Task: estimate the r2SCAN meta-GGA result for SnSi5C6 (C2, #5) (external pressure of 5 GPa).
Answer: volume 10.9 Å³/atom

Task: estimate the r2SCAN meta-GGA result for SnAgLi2 (F-43m, #216).
Answer: volume 17.5 Å³/atom
Experimentally, SnAgLi2 (F-43m) has a volume of 17.58 Å³/atom (diffraction).

Task: estimate the DFT (PBE) result for Sn3Sr2BaO9 (P-3m1, #164) (remark: without LO-TO splitting).
Answer: highest-frequency Γ mode without LO–TO splitting 749 1/cm

Task: estimate the DFT (PBE) result for hcp Cu (P63/mmc) (remark: doubtful).
Answer: volumetric mass density 8.787 g/cm^3
Measurements on Cu (phase not stated) find a density of 9000 kg/m³, or 9 g/cm³ (150 K).

Task: estimate the DFT (PBE) result for Ru4Ge3Pb (R3, #146).
Answer: calculated band gap 0.00 eV

Q: What does MACE-MPA-0 (machine-learned potential) give for TiZrHf2O8 (P-42m, #111)?
A: The volume is 11.0 Å³/atom.

Q: What does r2SCAN meta-GGA give for YScSi2O7 (C2) (C2 order with 100% unlike pairs)?
A: The volume is 12.2 Å³/atom.

Q: What does PBE+D3(BJ) give for Cu2HOI (Pnma, #62)?
A: The effective mass of electrons is 0.22 m_0.

Q: What does DFT (PBEsol) give for CuZr (Cmcm) (+1% uniaxial strain along [001])?
A: The volume is 17.0 Å³/atom.

Task: estimate the PET-OMat-S (machine-learned potential) result for AlBi2LaO6 (R3, #146) (remark: without LO-TO splitting).
Answer: highest-frequency Γ mode without LO–TO splitting 600 1/cm

Q: What does DFT (PBE) give for Zn4MgO5 (R3m, #160) (under biaxial strain of +3% in the (0001) plane, other dimensions fixed)?
A: The calculated direct band gap is 0.846 eV.
As measured, Zn0.8Mg0.2O (alloy, Fm-3m) has a smallest direct gap of 4.73 eV (film, abstract says band gap).

Task: estimate the DFT (PBEsol) result for TiSiC2 (R3m) (-1.5% biaxial strain in the (0001) plane).
Answer: strain energy per atom 6.942 meV atom⁻¹ and avg. in-plane stress (+ = tension) -6.471 GPa

Q: What does DFT (PBE) give for Sc2ZnO4 (Fd-3m)?
A: The unit-cell edge length a is 8.819 angstrom, the volumetric mass density is 4.247 g/cm^3 and the average nearest-neighbor distance is 2.072 angstrom.

Q: What does DFT (PBE) give for CoCu (P3m1) (-0.75% biaxial strain in the (0001) plane)?
A: The N(E) within ~0.2 eV of E_F is 0.693 states/eV per atom, the spin polarisation of the electronic states near the Fermi level is -52.03 %, the maximum spin magnetic moment on a single atom is 1.636 Bohr magnetons, the strain energy per atom is 1.680 meV atom⁻¹ and the avg. in-plane stress (+ = tension) is -2.967 GPa.

Task: estimate the DFT (PBEsol) result for AgGaTe2 (silver gallium ditelluride) (I-42d, #122).
Answer: bulk modulus B 49 GPa
In the lab, AgGaTe2 (I-42d) shows a bulk modulus of 35.7 GPa (chalcopyrite).

Q: What does optB88-vdW give for GaIn2Sb3 (Imm2, #44)?
A: The volume is 34.7 Å³/atom.

Task: estimate the DFT (PBEsol) result for Cu3Au-type Rh3Hf (external pressure of 15 GPa).
Answer: volume 13.9 Å³/atom
Measurements on Rh3Hf (Pm-3m) at ambient pressure find a volume of 14.96 Å³/atom (diffraction).

Q: What does SevenNet-l3i5 (machine-learned potential) give for MoCrN2 (R-3m, #166) (remark: not the ground state; doubtful: it relaxed to a cell whose proportions differ from the given one's by over 8%)?
A: The volume is 9.3 Å³/atom.

Q: What does MS2 give for SnFe6LiGe3 (R3m, #160) ((0001) biaxial strain, ε = -2.4%)?
A: The magnetization M is 0.83 μ_B/atom.

Task: estimate the r2SCAN meta-GGA result for B27 titanium monosilicide ((001) biaxial strain, ε = +2.25%).
Answer: volume 15.3 Å³/atom

Q: What does HSE06@PBE give for Zn3S2Se (C222) (+2.4% uniaxial strain along [010])?
A: The calculated band gap is 1.85 eV.

Task: estimate the CHGNet 0.3.0 (machine-learned potential) result for Cs2AgBiCl6 double perovskite (Fm-3m) (-3.6% biaxial strain in the (111) plane, other dimensions held).
Answer: strain energy per atom 12.60 meV atom⁻¹ and avg. in-plane stress (+ = tension) -1.940 GPa

Task: estimate the DFT (PBEsol) result for K3MoCl6 (Fm-3m).
Answer: heat of formation -1.54 eV atom⁻¹

Q: What does MACE-MPA-0 (machine-learned potential) give for HfGe2SiO8 (Pm, #6)?
A: The volume is 9.9 Å³/atom.